## As6Ga7Sb (space group Cm, monoclinic), neutral vacancy on the Ga sublattice (VGa) (site 2 of 7), supercell of 42 atoms
r2SCAN meta-GGA results
remark: doubtful
total spin moment per cell: 0.250 μB
largest on-site spin moment: 0.039 μB

## Ag2Pd2Sr7 (space group Imm2, orthorhombic), neutral vacancy on the Sr sublattice (VSr) (next to 3 Ag and 2 Pd), supercell of 33 atoms
optB88-vdW results
remark: doubtful: a label or description may not fit the structure that was computed
DOS within ~0.4 eV of E_F: 0.572 states/eV per atom

## AlN3Ti4 MAX phase, As substitutional on Al (AsAl), with 12.5% arsenic
r2SCAN+D3(BJ)-ATM results
computed electronic gap between occupied and empty levels: 0.000 eV

## Hf2MoGa5 (space group I4/mmm), neutral Ga-on-Mo antisite, 32-atom cell, from the pure elements
r2SCAN meta-GGA results
defect formation enthalpy ΔH_f: -0.99 eV

## wurtzite CdSe (space group P63mc)
PET-OMat-S+D3(BJ) (machine-learned potential) results
V/N: 28.7 A^3/atom
experimental value: volume = 28.05 Å³/atom (diffraction)

## Ba2O4Ta (space group I4/mmm, tetragonal), (001) facet, film 19.9 angstroms in thickness
GGA-PBEsol results
DOS within ~0.2 eV of E_F: 0.349 states/eV per atom

## La3CSb (space group Pm-3m)
r2SCAN meta-GGA results
computed band gap: 0.00 eV

## Ge2RhSiSr (space group I4mm, tetragonal)
r2SCAN+D3(BJ) results
DOS within ~0.4 eV of E_F: 0.356 states/eV per atom

## Cu2CdGeTe4 (space group I-42m), Mn substituting for Cd, 1 in 5
r2SCAN+rVV10 results
total spin moment per cell: 5 μB
largest on-site spin moment: 4.520 μB

## Mn2Co2SiGe (space group P-6m2), (11-20) surface, 6.0 Å film
GGA-PBEsol results
work function: 4.83 eV

## In4NO7Sr2 (space group Pma2, orthorhombic), middle dopant pair
GGA-PBEsol results
remark: doubtful: a label or description may not fit the structure that was computed
pair interaction energy (negative = attractive): -0.024 eV

## wurtzite AsIn, Na substitutional on In (NaIn), 1 out of 18
r2SCAN meta-GGA results
remark: doubtful: the moment doesn't fit the electron count, so bands are partly filled on this k-mesh
computed electronic gap between occupied and empty levels: 0.000 eV